orthorhombic TlHgCl3 in Pnma, after r2SCAN+rVV10 structural relaxation by r2SCAN0 → calculated band gap 4.4 eV; vs lab value: band gap = 2.74 eV (single crystal, 292 K, optical absorption edge)
rhombohedral rhodium(III) oxide in R-3c by PBE0 → calculated band gap 3.3 eV; vs lab value: optical gap = 1.22 eV (Rh2O3-I, corundum, indirect, weak transition near 830 nm, reflectance)
wurtzite MgTe in P63mc, on the r2SCAN+rVV10 structure by QSGW with the vertex → calculated band gap 4.1 eV; vs lab value: band gap = 3.49 eV (β, wurtzite, direct)
chalcopyrite CuInS2 in I-42d, on the r2SCAN structure by LC-ωPBE → calculated band gap 5.9 eV; vs lab value: band gap = 1.55 eV (bulk)
monoclinic Na2In2SiS6 in Cc, structure relaxed at the r²SCAN level by G₀W₀@PBE → calculated band gap 3.9 eV; vs lab value: band gap = 3.27 eV (monoclinic)
B4C in Cm by DFT (r2SCAN) → calculated band gap 3.2 eV; vs lab value: B4C (icosahedral, R-3m): band gap = 2.0 eV
rocksalt lead selenide by r2SCAN0 → calculated band gap 1.5 eV; vs lab value: band gap = 0.27 eV (cubic, 300 K)
orthorhombic EuCdGeSe4 in Ama2, after r2SCAN+rVV10 structural relaxation by CAM-B3LYP → calculated band gap 4.5 eV; vs lab value: band gap = 2.25 eV